PbN3I (P21/m) was studied in PBEsol (remark: without LO-TO splitting), where its highest phonon wavenumber at q = 0 (without LO–TO splitting) equals 2155 1/cm. potassium lithium gold arsenide (KLiAuAs) (R3m) was studied in MACE-MPA-0 (machine-learned potential) (remark: without LO-TO splitting), where its highest phonon wavenumber at q = 0 (without LO–TO splitting) equals 343 1/cm. rubidium chromium oxide (Rb3CrO8) (I-42m) was studied in SevenNet-0+D3(BJ) (machine-learned potential) (remark: without LO-TO splitting), where its highest phonon wavenumber at q = 0 (without LO–TO splitting) equals 894 1/cm. As measured, it has a highest zone-centre phonon of 916 cm⁻¹ (powder, room-temperature Raman). Within PET-OMat-S (machine-learned potential), PtNi3Ge2 (P4mm) (remark: without LO-TO splitting) is found to have a highest phonon wavenumber at q = 0 (without LO–TO splitting) of 299 1/cm. Within PET-MAD-S 1.6 (machine-learned potential), Pb2GeF8 (C2/m) (remark: without LO-TO splitting) is found to have a highest phonon wavenumber at q = 0 (without LO–TO splitting) of 641 1/cm. Within PBEsol, HfSiO4 (F-43m) (+1.2% [110] uniaxial strain) (remark: without LO-TO splitting) is found to have a highest phonon wavenumber at q = 0 (without LO–TO splitting) of 1059 1/cm. Experimentally, unstrained HfSiO4 (I41/amd) has a highest zone-centre phonon of 1018 cm⁻¹ (Raman spectroscopy). ordered Mg0.8Zn0.2Se (R3m) was studied in PBEsol (remark: without LO-TO splitting), where its highest phonon wavenumber at q = 0 (without LO–TO splitting) equals 329 1/cm. Within SevenNet-l3i5 (machine-learned potential), zirconium niobium chromium nitride (ZrNb3CrN5) (Imm2) (remark: without LO-TO splitting) is found to have a highest phonon wavenumber at q = 0 (without LO–TO splitting) of 563 1/cm. Within PET-OMat-S (machine-learned potential), the Ba-Pd-Zn compound BaPd2Zn5 (Immm) (remark: without LO-TO splitting) is found to have a highest phonon wavenumber at q = 0 (without LO–TO splitting) of 235 1/cm. Within PET-OMAD-S+D3(BJ) (machine-learned potential), SiHBr3 (P63) (at a pressure of 4 GPa) (remark: without LO-TO splitting) is found to have a highest phonon wavenumber at q = 0 (without LO–TO splitting) of 2281 1/cm. Within PET-MAD-S 1.6 (machine-learned potential), CuAg2AsTe4 (I-4) (remark: without LO-TO splitting) is found to have a highest phonon wavenumber at q = 0 (without LO–TO splitting) of 188 1/cm. LaPtGe2Si (I4mm) was studied in rev-vdW-DF2 (remark: without LO-TO splitting), where its highest phonon wavenumber at q = 0 (without LO–TO splitting) equals 354 1/cm.